| Formula | Space group | Case | Functional | Result | experimental value |
|---|---|---|---|---|---|
| YCoF6 | P4_2/mcm | - | PBE+U | a-axis length 4.883 angstrom; c 8.229 angstrom | - |
| ZnSnPAs | Pmm2 | -0.5% uniaxial strain along [010] | PBE | a-axis length 4.124 angstrom; unit-cell edge length b 4.111 angstrom; c 5.815 angstrom; crystal density 4.885 g/cm3; average nearest-neighbour interatomic distance 2.466 angstrom; shortest As–neighbor distance in the first coordination shell 2.480 angstrom | - |
| ordered Hf0.25Ti0.75Si | Pmmm | - | PBE | a-axis length 3.710 angstrom; unit-cell edge length b 4.328 angstrom; c 7.652 angstrom; crystal density 5.872 g/cm3; average nearest-neighbour interatomic distance 2.645 angstrom; shortest Hf–neighbor distance in the first coordination shell 2.715 angstrom | - |
| Fe2GaB2 | P6_3/mmc | - | PBE | a-axis length 2.780 angstrom; c 14.68 angstrom | - |
| thortveitite-type In2Ge2O7 | C2/m | +1% uniaxial strain along [001] | PBEsol | a-axis length 6.637 angstrom; unit-cell edge length b 8.832 angstrom; c 5.010 angstrom; crystal density 5.632 g/cm3; average nearest-neighbour interatomic distance 1.825 angstrom; shortest In–neighbor distance in the first coordination shell 2.122 angstrom | In2Ge2O7 (C2/m): a = 6.647, b = 8.773, c = 4.918 Å (300 K, X-ray diffraction, on the paper's own axes) |
| GeTiO4 | P-6m2 | - | PBEsol | a-axis length 5.780 angstrom; c 9.374 angstrom; crystal density 2.259 g/cm3; average nearest-neighbour interatomic distance 1.749 angstrom | - |
| MgZn2O3 | P3m1 | at 4 GPa | PBE | a-axis length 3.239 angstrom; c 7.889 angstrom; crystal density 4.706 g/cm3; average nearest-neighbour interatomic distance 1.975 angstrom; shortest O–neighbor distance in the first coordination shell 1.967 angstrom; longest O–neighbour distance in the first coordination sphere 1.988 angstrom | - |
| Li5TaO5 | C2/m | +0.8% uniaxial strain along [100] | PBE | a-axis length 9.898 angstrom; unit-cell edge length b 4.016 angstrom; c 5.848 angstrom; crystal density 4.462 g/cm3; average nearest-neighbour interatomic distance 1.977 angstrom; shortest Ta–neighbor distance in the first coordination shell 1.997 angstrom | - |
| ordered ZnS0.6Se0.4 | R3m | - | PBEsol | a-axis length 3.862 angstrom; c 47.46 angstrom; crystal density 4.722 g/cm3; average nearest-neighbour interatomic distance 2.340 angstrom; shortest S–neighbor distance in the first coordination shell 2.312 angstrom; longest S–neighbour distance in the first coordination sphere 2.346 angstrom | - |
| ordered Ga0.4Al0.6P0.8As0.2 | R3m | - | r2SCAN | a-axis length 3.896 angstrom; c 47.70 angstrom; crystal density 3.331 g/cm3; average nearest-neighbour interatomic distance 2.375 angstrom | - |
| LaCuOSe | P4/nmm | - | PBEsol | a-axis length 4.017 angstrom; c 8.642 angstrom; crystal density 7.084 g/cm3; average nearest-neighbour interatomic distance 2.420 angstrom; shortest Cu–neighbor distance in the first coordination shell 2.484 angstrom; longest Cu–neighbour distance in the first coordination sphere 2.484 angstrom | a = 4.066, c = 8.812 Å |
| ordered AlP0.25As0.75 | R3m | +3% biaxial strain in the (0001) plane | PBEsol | a-axis length 4.097 angstrom; c 38.39 angstrom; crystal density 3.246 g/cm3; average nearest-neighbour interatomic distance 2.440 angstrom; shortest Al–neighbor distance in the first coordination shell 2.374 angstrom; longest Al–neighbour distance in the first coordination sphere 2.493 angstrom | - |
| TaNb4VN6 | P-6 | +2% uniaxial strain along [1-100] | r2SCAN | a-axis length 5.247 angstrom; c 5.716 angstrom; crystal density 8.495 g/cm3; average nearest-neighbour interatomic distance 2.075 angstrom; shortest Nb–neighbor distance in the first coordination shell 2.033 angstrom; longest Nb–neighbour distance in the first coordination sphere 2.161 angstrom | - |
| Mo2C | Pbcn | at 2.5 GPa | LDA | a-axis length 4.679 angstrom; unit-cell edge length b 5.951 angstrom; c 5.136 angstrom; crystal density 9.471 g/cm3; average nearest-neighbour interatomic distance 2.071 angstrom; shortest C–neighbor distance in the first coordination shell 2.071 angstrom | Mo2C (orthorhombic beta phase, Pbcn): a = 4.733, b = 6.029, c = 5.205 Å (300 K, Pbcn setting, powder XRD, on the paper's own axes); Mo2C (orthorhombic, Pbcn) at ambient pressure: density 9.18 g/cm³ (298 K) |
| Nb3Mo3AgAl | Pmm2 | +2.4% uniaxial strain along [010] | r2SCAN | a-axis length 5.067 angstrom; unit-cell edge length b 5.234 angstrom; c 5.041 angstrom; crystal density 8.713 g/cm3; average nearest-neighbour interatomic distance 2.562 angstrom; shortest Mo–neighbor distance in the first coordination shell 2.440 angstrom | - |
| ordered ZnS0.5Te0.5 | P-4m2 | -1.5% biaxial strain in the (110) plane | PBE | a-axis length 4.125 angstrom; c 5.710 angstrom; crystal density 4.967 g/cm3; average nearest-neighbour interatomic distance 2.462 angstrom; shortest Zn–neighbor distance in the first coordination shell 2.411 angstrom; longest Zn–neighbour distance in the first coordination sphere 2.614 angstrom | - |
| AuAgTe4 | P2/c | - | PBEsol | a-axis length 8.849 angstrom; unit-cell edge length b 4.366 angstrom; c 10.11 angstrom; crystal density 8.389 g/cm3; average nearest-neighbour interatomic distance 2.700 angstrom; lattice parameter β (conventional cell) 124.3 degrees | b = 4.478 Å (X-ray structure refinement, on the paper's own axes), density 8.16 g/cm³ (sylvanite, from specific gravity) |
| Ba3HfTi2O9 | Amm2 | +2% uniaxial strain along [001] | PBE | a-axis length 4.059 angstrom; unit-cell edge length b 17.39 angstrom; c 5.913 angstrom; crystal density 6.606 g/cm3; average nearest-neighbour interatomic distance 2.124 angstrom; shortest Hf–neighbor distance in the first coordination shell 2.035 angstrom | - |
| 10H-ZnS | - | - | PBE | a-axis length 3.850 angstrom; c 31.46 angstrom; crystal density 4.006 g/cm3; average nearest-neighbour interatomic distance 2.358 angstrom; shortest Zn–neighbor distance in the first coordination shell 2.357 angstrom; longest Zn–neighbour distance in the first coordination sphere 2.362 angstrom | a = 3.824, c = 31.2 Å (10-layer polytype, diffraction); ZnS (phase not stated): density 4.075 g/cm³ |
| ordered Sb2S1.5Se1.5 | Pmc2_1 | +1.2% uniaxial strain along [001] | PBE+D3(BJ) | a-axis length 3.909 angstrom; unit-cell edge length b 11.09 angstrom; c 11.46 angstrom; crystal density 5.483 g/cm3; average nearest-neighbour interatomic distance 2.623 angstrom; shortest S–neighbor distance in the first coordination shell 2.582 angstrom | - |
| ordered NaReAs0.5P0.5 | P4mm | +3% biaxial strain in the (001) plane | PBE | a-axis length 4.085 angstrom; c 7.027 angstrom; crystal density 7.424 g/cm3; average nearest-neighbour interatomic distance 2.666 angstrom; shortest As–neighbor distance in the first coordination shell 2.554 angstrom; longest As–neighbour distance in the first coordination sphere 2.554 angstrom | - |
| Li3CuB4C4 | P2/m | - | PBE | a-axis length 4.768 angstrom; unit-cell edge length b 2.765 angstrom; c 7.460 angstrom; crystal density 3.017 g/cm3; average nearest-neighbour interatomic distance 1.803 angstrom; lattice parameter β (conventional cell) 100.6 degrees | - |
| Sr2CoTeO6 | P2_1/c | - | PBE+U | a-axis length 5.723 angstrom; unit-cell edge length b 5.705 angstrom; c 9.808 angstrom; lattice parameter β (conventional cell) 125.5 degrees | a = 5.642 Å (295 K, X-ray and neutron powder diffraction, on the paper's own axes) |
| CrO3 | Ama2 | - | PBE+D3(BJ) | a-axis length 5.747 angstrom; unit-cell edge length b 8.477 angstrom; c 4.788 angstrom; crystal density 2.847 g/cm3; average nearest-neighbour interatomic distance 1.624 angstrom | a = 5.743, b = 8.557, c = 4.789 Å (diffraction, on the paper's own axes), density 2.81 g/cm³ (orthorhombic) |